DFT results

W2O5I2 (space group C2/c) / r2SCANh / magnetization M: 0.0 μB/atom
FeCu<sub>2</sub>F<sub>6</sub> (space group P2<sub>1</sub>/c) / r2SCAN+U / formation enthalpy: -2.1 eV/atom
BaMo2O7 (space group P21/c), no spin / r2SCAN / mass density: 5.36 g/cm^3 / cohesive energy: 5.78 eV/atom
NaZnAs (space group P4/nmm) / HSE06 / computed minimum direct band gap: 1.22 eV
TiAu<sub>2</sub>Cu<sub>2</sub>O<sub>4</sub> (space group R-3m) / r2SCAN+U (remark: the magnetic order is undecided) / largest atom-resolved magnetic moment: 0.30 μB / volume magnetization μ<sub>0M</sub>: 0.00 T / magnitude of the spin polarization at the Fermi level: 0.00 % / magnetic energy difference ΔE = E<sub>other</sub> − E<sub>FM</sub> (lowest-energy other order): -1 meV per magnetic atom
Ni<sub>6</sub>Y<sub>3</sub>N (space group Immm) / r2SCAN / mass density: 6.96 g/cm^3 / energy above the convex hull of competing phases: 240 meV per atom / cohesive energy: 4.94 eV/atom / total density of states (TDOS) at E<sub>F</sub>: 0.68 per eV per atom
AlFe (space group P4/mmm) / r2SCAN / average volume per atom: 13 Å^3/atom; vs expt.: AlFe (Pm-3m): volume 12.32 Å³/atom (diffraction)
Ge<sub>5</sub>Si<sub>3</sub>O<sub>16</sub> (space group Cmmm) / HSEsol / computed minimum direct band gap: 5.16 eV / mass density: 5.71 g/cm^3 / energy above the convex hull of competing phases: 48 meV per atom